LDA predicts that AgAlCoTi in I-4m2 has a mean atomic volume of 13.7 Å³/atom. PET-OMat-S (machine-learned potential) predicts that Co2SnV in Fm-3m has a mean atomic volume of 13.6 Å³/atom. When it is measured, the volume is 13.37 Å³/atom (diffraction). SevenNet-l3i5 (machine-learned potential) gives Hf4TiAl3 in Fmmm a mean atomic volume of 19.1 Å³/atom. rVV10 gives NbS2Se2V in P-3m1 (FM) a mean atomic volume of 20.3 Å³/atom. r²SCAN predicts that Ti4Ru5Al in P4/mmm (-2.4% uniaxial strain along [100]) has a mean atomic volume of 14.0 Å³/atom. r²SCAN predicts that UCoP2 in P4/nmm (remark: doubtful) has a mean atomic volume of 16.1 Å³/atom. HSE06 predicts that Al2O7W2 in C2/m (remark: doubtful: the cell's symmetry or starting geometry may have kept it from a lower structure) has a mean atomic volume of 10.9 Å³/atom. MACE-MPA-0 (machine-learned potential) predicts that Cr4TaW4 in I4/mmm ((001) plane strained biaxially by -1%) has a mean atomic volume of 14.3 Å³/atom. r²SCAN predicts that Sr3MoO6 in P21/c (-2% biaxial strain in the (100) plane) has a mean atomic volume of 14.6 Å³/atom. MACE-MPA-0 (machine-learned potential) predicts that InLa4O12Sc3 in P-1 has a mean atomic volume of 13.8 Å³/atom. PBEsol gives yttrium phosphate in P6222 a mean atomic volume of 20.4 Å³/atom. Experimentally, YPO4 (I41/amd) has a volume of 11.90 Å³/atom (diffraction). MACE-MPA-0 (machine-learned potential) predicts that BaFeO6Rh in P312 (under 4.5 GPa pressure) has a mean atomic volume of 14.4 Å³/atom.